DFT results

Formula & Space group & measured & Method & Remark & Volume [Å³/atom] \\
\hline
Ni2AuAgPb4 & P2/m & - & DFT-PBEsol & - & 21.2 \\
MoRh3Zn2 & P4/mmm & - & r2SCAN+rVV10 & - & 13.6 \\
Au4Ag4Sn & I4/mmm & - & DFT-PBEsol & - & 17.4 \\
AlB2SbAs2 & Cm & - & HSE12s & doubtful: it relaxed to a cell whose proportions differ from the given one's by over 8% & 17.8 \\
Cs2MnCl6 & Fm-3m & - & DFT-PBEsol & - & 28.8 \\
IrIn2 & I4/mcm & - & PET-OMat-S (machine-learned potential) & - & 20.9 \\
Sr5Ca & P-62m & - & DFT-r2SCAN & - & 54.5 \\
LuO2 & C2/m & - & DFT-r2SCAN & - & 12.1 \\
Hf2O & P42/mnm & - & DFT-r2SCAN & doubtful & 15.4 \\
ZrPtZnIn & F-43m & - & DFT-r2SCAN & - & 17.9 \\
Al3InBr12 & C2 & - & r2SCAN+D3(BJ) & - & 28.1 \\
MnBe3Se4 & P-43m & - & DFT-r2SCAN & not the ground state & 19.2 \\
CaPtAl & Pnma & volume = 19.82 Å³/atom (293 K, diffraction) & DFT-r2SCAN & - & 19.9 \\
CuAuInAlTe4 & I-4 & - & PET-OMat-S (machine-learned potential) & - & 31.0 \\
Zr3Si2 & P4/mbm & - & PET-OMAD-S (machine-learned potential) & - & 18.2 \\
V4Pd & Fmmm & - & DFT-r2SCAN & - & 13.6 \\
Sc2CdS4 & Fd-3m & - & DFT-r2SCAN & - & 22.4 \\
Hg2SeTe & P-4m2 & - & PET-MAD-S 1.6+D3(BJ) (machine-learned potential) & - & 32.0 \\
AsTe & Fm-3m & - & DFT-HSE06 & - & 25.2 \\
Pd2Te3 & P-3m1 & - & DFT-PBEsol & - & 22.7 \\
MgHg2SSe2 & Cmc21 & - & DFT-PBEsol & - & 26.6 \\
CaCoO2 & Cmmm & - & DFT-PBEsol & doubtful & 11.8 \\
Sc4FeAl3 & P4/mmm & - & DFT-PBEsol & - & 17.7 \\
ZrMoHfTaC2N2 & C2/m & - & PET-MAD-S 1.6 (machine-learned potential) & - & 11.4 \\